Simulation summary

Crystal, Symmetry, Theory, Remark, Result, measured
orthorhombic Ti2GeO6, Ibam, r2SCAN, -, E_above_hull 119 meV per atom; cohesive energy Ec 6.07 eV/atom; mass density 2.83 g/cm3, -
monoclinic Cu2AuAl2, C2/m, r2SCAN, -, E_form -0.24 eV/atom, -
monoclinic ZnSbO2Cl, P21/m, r²SCAN+rVV10, -, Zn 3d orbital occupancy per atom 10; normalized first moment of the occupied Zn 3d projected density of states about the VBM -5.48 eV; Sb 5s orbital occupancy per atom 1.6; normalized first moment of the occupied Sb 5s projected density of states about the VBM -6.36 eV; Sb 5p orbital occupancy per atom 1.5; normalized first moment of the occupied Sb 5p projected density of states about the VBM -3.95 eV, -
tetragonal Pd12Au3Zn, P4/mmm, r2SCAN, "metallic, and in good metals electrons carry most of the heat", bulk-to-shear modulus ratio 3.83; longitudinal sound velocity 4.24 km/s; vt 1.86 km/s; average sound velocity 2.10 km/s; characteristic Debye temperature Θ 252 K; lower limit of lattice thermal conductivity 0.72 W/mK, -
monoclinic Na2CeMgSe4, P2/m, r²SCAN+rVV10 shifted to the HSE06 gap, -, static refractive index n(0) 2.50; high-frequency dielectric constant ε∞ 6.26; real part of the complex refractive index at 589 nm 3.16; Δn (long-wavelength limit) 0.261; birefringence at a wavelength of 589 nm 0.686; energy at which direct absorption first reaches 1 per micrometre 2.00 eV, -
triclinic C10H8BCl2N2, P-1, r²SCAN+rVV10, -, C–H nearest-neighbor distance 1.08 angstrom; C–N nearest-neighbor distance 1.35 angstrom; distance between nearest carbon atoms 1.37 angstrom; B–N nearest-neighbor distance 1.51 angstrom; B–Cl nearest-neighbor distance 1.86 angstrom, -
orthorhombic InGa5, Cmmm, r2SCAN, -, DOS at the Fermi level 0.34 per eV per atom, -
monoclinic CsAgP2O6, P21/c, r2SCAN, -, rigidity modulus 13.2 GPa; Young's modulus E 35.4 GPa; Poisson's coefficient ν 0.34; mass density 4.02 g/cm3; modulus of hydrostatic compression 35.3 GPa; universal anisotropy index A^U 1.5, -
tetragonal BeSnSb2, I-42d, r²SCAN+rVV10, -, bulk-to-shear modulus ratio 1.55; longitudinal sound velocity 4.25 km/s; vt 2.50 km/s; average sound velocity 2.77 km/s; characteristic Debye temperature Θ 272 K; lower limit of lattice thermal conductivity 0.56 W/mK, -
tetragonal FePd6Zn2, P42/mnm, r2SCAN, -, Fe 3d orbital occupancy per atom 6.4; occupied Fe 3d band center relative to the Fermi level -4.14 eV; Pd 4d orbital occupancy per atom 9.4; occupied Pd 4d band center relative to the Fermi level -2.87 eV; Zn 3d orbital occupancy per atom 10; occupied Zn 3d band center relative to the Fermi level -7.15 eV, -
Mg3Ir2Si3, Pnma, r2SCAN, -, theoretical band gap with SOC 0.00 eV, -
CaMg2AgAu4, R-3m, r2SCAN, -, Ag 4d orbital occupancy per atom 9.9; occupied Ag 4d band center relative to the Fermi level -4.79 eV; Au 5d orbital occupancy per atom 9.8; occupied Au 5d band center relative to the Fermi level -4.67 eV, -
orthorhombic Ca2ZnAsP, Cmc21, r2SCAN, -, E_form -1.16 eV/atom, -
orthorhombic Li4CuNBr2, Immm, r2SCAN, -, electron band mass 0.42 m_0, -
monoclinic Be3(PO4)2·2H2O, C2/c, r2SCAN, -, principal component of the electric field gradient at the phosphorus site 2.90 ×10²¹ V/m²; asymmetry parameter of the electric field gradient at P 0.35, -
monoclinic KLi3Th2Se6, C2/m, r²SCAN+rVV10, -, volume per atom 26.2 Å³ per atom, -
stephanite (Ag5SbS4), -, r2SCAN, -, energy separation between the two highest valence bands 0.03 eV, -
trigonal Li2EuSiO4, P3121, r2SCAN, -, O 2p orbital occupancy per atom 5.1; normalized first moment of the occupied O 2p projected density of states about the VBM -6.44 eV, -
hexagonal CaRu6P4, P-6m2, r2SCAN, -, E_form -0.71 eV/atom, -
MoMnPt6, P4/mmm, r2SCAN, -, D(EF) with spin-orbit interaction 0.55 per eV per atom, -
BiCu3Ni4O12, Im-3, r²SCAN+U, -, ħω_p 2.42 eV; RMS Fermi velocity 3.43 ×10⁵ m/s; product of resistivity and mean free path 32.5 ×10⁻¹⁶ Ω m²; transport spin polarization 100 %, -
orthorhombic SrTb2S4, Pnma, r²SCAN shifted to the HSE06 gap, -, static refractive index n(0) 2.34; high-frequency dielectric constant ε∞ 5.49; real part of the complex refractive index at 589 nm 2.47; Δn (long-wavelength limit) 0.053; birefringence at a wavelength of 589 nm 0.066; energy at which direct absorption first reaches 1 per micrometre 3.39 eV, -
monoclinic C2H5FeN2O2S, P21/c, r²SCAN+rVV10, -, volume per atom 11.2 Å³ per atom, "volume 11.78 Å³/atom (100 K, diffraction)"
orthorhombic CsGeF5, Imma, r2SCAN, -, electron effective mass along the a axis 0.56 m_0; electron effective mass along [001] 0.80 m_0; electron effective mass along [010] 0.80 m_0, -